Simulation summary

## GaAlN2 [P4/mmm]
GGA-PBEsol results
elastic constant C33: 396.2 GPa
elastic constant C44: 254.0 GPa
Poisson's ratio (Hill average): 0.205
longitudinal speed of sound in a polycrystal: 9.182 km/s
transverse speed of sound in a polycrystal: 5.596 km/s
elastic Debye temperature: 888.8 K

## Al2AsSb [P-4m2], +2% biaxial strain in the (001) plane
GGA-PBEsol results
elastic constant C33: 80.19 GPa
elastic constant C44: 42.80 GPa
energy relative to the unstrained cell: 5.707 meV/atom
mean in-plane stress, positive in tension: 1.733 GPa
Poisson's ratio (Hill average): 0.256
longitudinal speed of sound in a polycrystal: 5.050 km/s

## SrNi2Ge2 [I4/mmm]
GGA-PBEsol results
elastic constant C33: 104.1 GPa
elastic constant C44: 42.33 GPa
Poisson's ratio (Hill average): 0.284
longitudinal speed of sound in a polycrystal: 4.483 km/s
transverse speed of sound in a polycrystal: 2.461 km/s
elastic Debye temperature: 315.5 K
expt.: Debye temperature = 287 K (ThCr2Si2-type body-centered tetragonal, ceramic, calorimetric, thermal relaxation calorimetry)

## RuIrCuAg [P4mm]
r²SCAN results
elastic constant C33: 236.6 GPa
elastic constant C44: 102.0 GPa
Drude plasma energy (mean over directions): 4.957 eV
Drude plasma energy (in the basal plane): 5.442 eV
Drude plasma energy (along c): 3.804 eV
resistivity times mean free path, ρλ (mean over directions): 10.27 10⁻¹⁶ Ω m²